InAl$_2$AsSb$_2$ (#8) by PBE -> ΔE$_f$ -0.21 eV/atom
Hf$_4$Se$_3$STe$_4$, 2D sheet by PBE -> ΔE$_f$ -1.11 eV/atom
GeSe2 (Fdd2) by revTPSS (remark: doubtful: it includes the strain energy of another functional's geometry) -> ΔE$_f$ -0.29 eV/atom; vs lab value: GeSe2 (phase not stated): formation enthalpy -93.2 kJ/mol, or -0.322 eV/atom (single crystal, 298.15 K, mean of two discrepant calorimetric methods, uncertainty 12 kJ/mol, fluorine combustion)
MgZn$_2$Al$_2$Si$_3$N$_8$ (#6) by PBEsol -> ΔE$_f$ -1.05 eV/atom
Si5Ge3Sn2 (Imm2) by PET-MAD-S 1.6 (machine-learned potential) -> ΔE$_f$ 0.09 eV/atom
Ag$_4$WO$_4$ (#139) by r²SCAN -> ΔE$_f$ -0.80 eV/atom
WTaSTe$_3$ (#6) by PBEsol -> ΔE$_f$ -0.36 eV/atom
NiAs-type nickel(II) telluride by PBEsol -> ΔE$_f$ -0.22 eV/atom; vs lab value: formation enthalpy -38 kJ/mol, or -0.197 eV/atom (298 K)
indium monoselenide (#160), 2D sheet, 1-layer by PBE+D3(BJ) -> ΔE$_f$ -0.42 eV/atom
HfPt$_2$SSe$_5$ (#8), 2D sheet, 1-layer by PET-OMat-S+D3(BJ) (machine-learned potential) -> ΔE$_f$ -0.59 eV/atom
SrHfZn$_2$Cd$_2$Sb$_4$ (#10) by LAK (remark: doubtful: it includes the strain energy of another functional's geometry) -> ΔE$_f$ -0.16 eV/atom
NiFe (#12) by PET-OMat-S (machine-learned potential) -> ΔE$_f$ -0.03 eV/atom
Ti$_4$Ta$_2$HfVSi$_8$ (#65) by AM05 -> ΔE$_f$ -0.51 eV/atom
HfTiO4 (Pmn21) by PBEsol -> ΔE$_f$ -3.28 eV/atom; vs lab value: HfTiO4 (orthorhombic alpha-PbO2 type, disordered, Pbcn): formation enthalpy -2034 kJ/mol, or -3.513 eV/atom (powder, 298 K, oxide-melt solution calorimetry with tabulated oxide enthalpies)
VMoNi4 (C2/m) by PBE+D2 (remark: doubtful: it includes the strain energy of another functional's geometry) -> ΔE$_f$ -0.15 eV/atom
NiAg$_2$Al$_3$ (#123) by LDA (remark: doubtful: it includes the strain energy of another functional's geometry) -> ΔE$_f$ -0.25 eV/atom
Li$_2$GeSe$_3$ (#9) by PBEsol (remark: doubtful: it includes the strain energy of another functional's geometry) -> ΔE$_f$ -0.74 eV/atom
Y3Sc5N8 (Cmm2) by MACE-MPA-0 (machine-learned potential) -> ΔE$_f$ -1.83 eV/atom
FeVSi$_2$ (#4) by PBE (remark: doubtful: it includes the strain energy of another functional's geometry) -> ΔE$_f$ -0.40 eV/atom
HfSnSi$_2$O$_8$ (#82) by MACE-MPA-0 (machine-learned potential) -> ΔE$_f$ -2.73 eV/atom
Rb$_2$CdI$_2$Cl$_2$ (#139) by MS2 -> ΔE$_f$ -1.50 eV/atom
GeBiSbTe₄ (P2₁/m), sheet, 1 layer by rev-vdW-DF2 -> ΔE$_f$ -0.10 eV/atom
PAsO4 (Pnma), sheet, 1 layer by LDA -> ΔE$_f$ -1.75 eV/atom
Pb$_4$Te$_3$Se (#47) by PBEsol -> ΔE$_f$ -0.40 eV/atom
GST124 (#160) by LDA (remark: doubtful: it includes the strain energy of another functional's geometry) -> ΔE$_f$ -0.10 eV/atom; vs lab value: GeSb2Te4 (layered tetradymite-like, R-3m): formation enthalpy -79.14 kJ/mol (298 K, silver-saturated, extrapolated from 455-505 K, EMF of galvanic cells)
In$_2$Ga$_4$ScAlO$_{12}$ (#1) by PBEsol (remark: doubtful: it includes the strain energy of another functional's geometry) -> ΔE$_f$ -2.12 eV/atom
Sr$_2$ZrTiO$_6$ (#87) by MACE-MPA-0 (machine-learned potential) -> ΔE$_f$ -3.33 eV/atom
CdZrNi$_2$In (#65) by PBEsol -> ΔE$_f$ -0.23 eV/atom
In$_4$Al$_3$GaN$_8$ (#6) by PBEsol (remark: doubtful: it includes the strain energy of another functional's geometry) -> ΔE$_f$ -0.54 eV/atom
Nb4C5 (I4/m) by LDA (remark: doubtful: it includes the strain energy of another functional's geometry) -> ΔE$_f$ -0.02 eV/atom
In$_4$As$_3$P (#215) by PET-OMat-S+D3(BJ) (machine-learned potential) -> ΔE$_f$ -0.17 eV/atom
Mo$_3$TlTe$_3$ (#176) by PBEsol -> ΔE$_f$ -0.27 eV/atom